## Al₂Pt₂La in P4/nmm
r²SCAN results
average volume per atom: 19.5 Å^3/atom

## anti-Th3P4-type Bi₃Nd₄
r²SCAN results
average volume per atom: 32.5 Å^3/atom

## TiNbS4 in C2/m
optB86b-vdW results
average volume per atom: 18.9 Å^3/atom

## LiSi₂P₃ in Cc
HSE results
average volume per atom: 18.7 Å^3/atom

## VTlO₃ in Pbcm
r2SCAN+rVV10 results
average volume per atom: 16.1 Å^3/atom

## Cd₂PtCa in Cmcm
r²SCAN results
average volume per atom: 22.2 Å^3/atom

## NiW in P2₁/m
r²SCAN results
average volume per atom: 13.1 Å^3/atom

## Y₈N₇ in Fm-3m
r²SCAN results
average volume per atom: 15.8 Å^3/atom

## Co₁₆Si₁₅As in Fm-3m
r²SCAN results
average volume per atom: 10.7 Å^3/atom

## MoAl₇Y₂₄O₄₈ in P1
r²SCAN results
average volume per atom: 13.1 Å^3/atom

## ordered CrHf₀.₈₇₅Zr₀.₁₂₅F₆ in I4/mmm
r2SCAN+U results
average volume per atom: 17.3 Å^3/atom

## Co6Ge2Si in Amm2
r²SCAN results
average volume per atom: 11.4 Å^3/atom

## Ga₈MnV in Pm-3m
r²SCAN results
average volume per atom: 18.0 Å^3/atom

## InMg₄ in P2₁/m
r²SCAN results
average volume per atom: 22.4 Å^3/atom

## GeSeCl₂ in Pnna
r2SCAN+rVV10 results
average volume per atom: 28.6 Å^3/atom

## Hf₄BC₃ in Pm-3m
r²SCAN results
average volume per atom: 12.8 Å^3/atom

## pyrochlore Nb₂Cd₂O₇
r2SCAN+rVV10 results
average volume per atom: 12.6 Å^3/atom
experimental value: volume 12.67 Å³/atom (diffraction)

## Ag2CdSnSeS3 in Cm
r2SCAN+rVV10 results
average volume per atom: 24.9 Å^3/atom

## Os₂HfSc in Fm-3m
r²SCAN results
average volume per atom: 16.7 Å^3/atom

## Tl₂CaP₂ in P6₃/mmc
HSE results
average volume per atom: 26.0 Å^3/atom

## V₈InMg₇O₁₆ in P-1
HSE results
average volume per atom: 9.9 Å^3/atom

## Y₂ZnCo₂C₁₂N₁₂ in P1, spin-unpolarized
r²SCAN results
average volume per atom: 22.1 Å^3/atom

## Ni₇GeC₃₂O₃₂ in R3
r2SCAN+rVV10 results
average volume per atom: 16.4 Å^3/atom

## CaMnGe2O6 in C2/c
r2SCAN+U results
average volume per atom: 12.4 Å^3/atom